## NaCrSe2 (sodium chromium selenide) (R3m, No. 160)
LDA results
remark: doubtful: it includes the strain energy of another functional's geometry
formation energy: -0.73 eV/atom

## ordered W0.75Mo0.25(100) surface (P4/nmm, No. 129), 6.3 Å thick film
PBEsol results
density of states within about 0.2 eV of the Fermi level: 1.222 states/eV per atom

## Cu2SiS3(010) surface (Fdd2, No. 43), 11.0 Å thick film
SevenNet-l3i5 (machine-learned potential) results
surface energy: 0.31 J/m2

## Sn8Bi2AsP3 (Pm, No. 6)
r2SCAN results
density of states within about 0.4 eV of the Fermi level: 0.350 states/eV per atom
energy of mixing from Sn4BiP2 and Sn4BiAs2 in the R-3m structure: 1.546 meV/atom

## Pt4Zn3Ga intermetallic (I4/mmm, No. 139), (100) face, 4.0 Å thick film
HSE06 results
remark: doubtful
density of states within about 0.2 eV of the Fermi level: 0.348 states/eV per atom

## Heusler Mn2VAl (Fm-3m)
PBEsol results
remark: doubtful
density of states within about 0.4 eV of the Fermi level: 0.691 states/eV per atom
spin polarisation near the Fermi level: -74.86 %
largest spin moment on one atom: 1.313 μB
measured: ordered moment 1.5 μB (L21, for Mn, 298 K, neutron powder diffraction)

## Na2LaYTe4 (P2/m)
PET-OMat-S (machine-learned potential) results
bulk modulus: 28 GPa

## ZrTi2NbN4 (P4mm), Sn substituting for Ti (site 1 of 2), 1 in 8
r2SCAN results
density of states within about 0.4 eV of the Fermi level: 0.416 states/eV per atom

## ZrSnPtSe6 (P3m1), Sb substituting for Pt, 1 in 4
r2SCAN+D3(BJ) results
lattice constant a: 3.778 Å
lattice constant c: 17.93 Å
mean distance from the doped site to its 6 nearest neighbours: 2.719 Å
change in volume per atom: 1.355 %

## RuFeTe4 (P2/m), neutral Fe vacancy, 24-atom cell
r2SCAN results
mean outward shift of the defect site's first shell of neighbours: 0.048 Å
largest shift of a host atom: 0.087 Å

## Na2PbI4 (Cmmm)
PBEsol results
calculated widest gap near the Fermi level: 2.758 eV
calculated gap between filled and empty levels: 2.758 eV

## Ti2W2N3 (I4/mmm)
HISS results
density of states within about 0.4 eV of the Fermi level: 0.256 states/eV per atom

## V11Mo intermetallic (Immm, No. 71), neutral vanadium vacancy (site 4 of 5), Mo-rich environment, 24 atoms per supercell
r2SCAN results
formation energy: 3.03 eV

## Ca3ScCoO6 (R-3c), Ni substituting for Co, 1 in 4
r2SCAN results
remark: doubtful: the run may have ended in a false, metastable or unconverged electronic or spin state
net spin moment of the cell: 13 μB
largest spin moment on one atom: 2.981 μB

## HgTe (P3221), As substituting for Hg, 1 in 12
TASK results
calculated widest gap near the Fermi level: 0.314 eV
calculated gap between filled and empty levels: 0.000 eV
measured: undoped HgTe (F-43m): band gap 0 eV (a semimetal, at an unstated temperature)

## Sc5GeS4 (I4/m), (100) surface, 8.2 Å film
PET-OMat-S (machine-learned potential) results
surface energy: 0.82 J/m2

## Mn6Ga5Al (Cmmm), (010) surface, 5.7 Å film
r2SCAN results
surface energy: 1.21 J/m2

## β-TaNO (P21/c), (110) surface, 3.5 Å film
r2SCAN results
surface energy: 1.48 J/m2

## NbW2MoS8 (niobium tungsten molybdenum sulfide) (Pm, No. 6), ultrathin sheet, 2L
r2SCAN results
density of states within about 0.2 eV of the Fermi level: 0.280 states/eV per atom

## TaZn8 intermetallic (I4/mmm, No. 139), (100) face, 16.3 Å thick film
PBEsol results
surface energy: 0.98 J/m2

## BaYF5 (barium yttrium fluoride) (P4/mmm, No. 123), neutral Y vacancy, cell size N_atoms = 28
WC results
calculated widest gap near the Fermi level: 6.712 eV
calculated gap between filled and empty levels: 0.000 eV

## B3 zinc monoxide, Pt-for-Zn substitution, substitution level 1/16
PBEsol results
remark: doubtful
net spin moment of the cell: 2.031 μB

## Pd5Ag2Te (palladium silver telluride) (I4mm, No. 107), neutral Te vacancy, pure-element reservoirs, 32-atom supercell
BEEF-vdW results
remark: doubtful: it includes the strain energy of another functional's geometry
formation energy: 1.88 eV

## nickel tungsten oxide(110) surface (P2/c, No. 13), 10.6 Å thick film
SCAN+rVV10 results
remark: not the ground state; doubtful: it includes the strain energy of another functional's geometry
surface energy: 1.20 J/m2

## HfNi2Ga (Fm-3m)
HSE06 results
remark: doubtful: it includes the strain energy of another functional's geometry
formation energy: -0.61 eV/atom

## Sc2Pd2Sn intermetallic (R-3m, No. 166), neutral Sc on the Pd site, pure-element reservoirs, 35-atom supercell
PBEsol results
formation energy: 1.70 eV

## CrMnIrSi (F-43m), Ni substituting for Si, 1 in 8
r2SCAN+rVV10 results
substitution energy: 0.32 eV

## Rb3KCu2P2 (rubidium potassium copper phosphide) (Pm, No. 6), neutral Rb vacancy (site 2 of 3), cell size N_atoms = 32
r2SCAN results
remark: doubtful: the moment doesn't fit the electron count, so bands are partly filled on this k-mesh
calculated widest gap near the Fermi level: 1.345 eV
calculated gap between filled and empty levels: 0.000 eV

## Ti2NiAs (P21/m), (010) surface, 5.4 Å film
r2SCAN results
work function: 3.77 eV

## Al3B4N6As (R3m, No. 160), Ge-for-B substitution (site 1 of 4), with 6.25% germanium
LDA results
density of states within about 0.4 eV of the Fermi level: 0.064 states/eV per atom

## CaO4Cl2 (Ccce, No. 68), ultrathin sheet, 2L
r2SCAN+D3(BJ) results
electron affinity: 1.82 eV

## Au5Cu intermetallic (P-62m, No. 189)
r2SCAN+SOC results
density of states within about 0.2 eV of the Fermi level: 0.304 states/eV per atom